MgZnGeO4 in Imma
functional: HSE06
mean electron mass: 0.30 m_e

SrB2SiO6 in R-3
functional: MACE-MPA-0 (machine-learned potential)
bulk modulus: 133 GPa

AlGeTe in R-3m
functional: PET-OMat-S+D3(BJ) (machine-learned potential)
elastic constant C44: 10.21 GPa
Poisson's ratio (Hill average): 0.240

W₂Mo₂S₇Se in No. 156, (0001) plane strained biaxially by -0.75%
functional: r2SCAN+D3(BJ)
lowest optical phonon at the zone centre (negative if imaginary): 18.27 cm⁻¹

YLu₃O₈ in No. 8
functional: r2SCAN
volume: 12.3 Å³/atom

LuSi₂ in No. 141
functional: r2SCAN
resistivity from phonons at 300 K (in the basal plane): 45.29 μΩ cm
resistivity from phonons at 300 K (along c): 19.11 μΩ cm
electron-phonon coupling constant λ: 0.711
electrons' mean free path at 300 K: 4.863 nm

BeZnGe₂As₄ in No. 82, +1% [110] uniaxial strain
functional: SevenNet-l3i5+D3(BJ) (machine-learned potential)
remark: without LO-TO splitting
top optical phonon: 512 cm-1

Li₂LaYSe₄ in No. 10
functional: PET-MAD-S 1.6 (machine-learned potential)
energy of formation: -1.97 eV/atom

Sr₂CdSe₂F₂ in No. 115
functional: PBEsol
volume: 21.7 Å³/atom

MgLiVO₄ in No. 63
functional: LDA
calculated smallest direct gap: 3.708 eV
lab value: band gap = 3.43 eV (powder, UV-Vis diffuse reflectance)

Cs₂TlInCl₄ in No. 10
functional: PBEsol
energy of formation: -1.43 eV/atom

ScBiS2 in C2/c, -2.4% uniaxial strain along [010]
functional: HSE06
remark: doubtful
energy relative to the unstrained cell: 4.122 meV/atom

Mn₅Ir in No. 12
functional: PBEsol
remark: not the ground state
net moment: 0.21 μB/atom

Zn₂PBr in No. 122, -0.5% [001] uniaxial strain
functional: HSE06
calculated smallest direct gap: 2.892 eV

V₄Cr in No. 166, strained +2.25% in shear between [112̄0] and [0001]
functional: r2SCAN
lowest optical phonon at the zone centre (negative if imaginary): 212.9 cm⁻¹

2H-ScCuO₂ in No. 194, strained +1.12% in shear between [0001] and [112̄0]
functional: sX-LDA
calculated band gap: 4.16 eV
lab value: unstrained ScCuO2 (phase not stated): optical gap = 3.3 eV

Li₂GaO₂F in No. 164
functional: DSH
calculated band gap: 8.34 eV

Zr₂AgIn in No. 25
functional: PBEsol
bulk modulus: 109 GPa

LiBa₄CuC₂O₁₀ in No. 121
functional: r2SCAN
calculated band gap: 1.43 eV

Ge5C in P21, +4.5% uniaxial strain along [010], other dimensions held
functional: r2SCAN
density of states within about 0.4 eV of the Fermi level: 0.234 states/eV per atom
energy relative to the unstrained cell: 9.403 meV/atom
uniaxial stress, positive in tension: 3.306 GPa

Sn2Si3C3 in Pm
functional: PET-MAD-S 1.6 (machine-learned potential)
volume: 15.8 Å³/atom

Co₉CuPd₂ in No. 71
functional: PBEsol
bulk modulus: 222 GPa

H₄NBr phase III, [100] axis strained by +1.5%, remaining dimensions unchanged
functional: rVV10
lowest optical phonon at the zone centre (negative if imaginary): 72.69 cm⁻¹

ordered Hf₀.₅Zr₀.₅O₂ in No. 119, at 2.5 GPa
functional: PET-OMat-S (machine-learned potential)
mean lattice thermal conductivity at 300 K: 13.02 W/(m K)
lattice thermal conductivity across the c axis at 300 K: 16.16 W/(m K)
lattice thermal conductivity along the c axis at 300 K: 6.744 W/(m K)
mean lattice thermal conductivity at 300 K with a single isotope of each element: 13.10 W/(m K)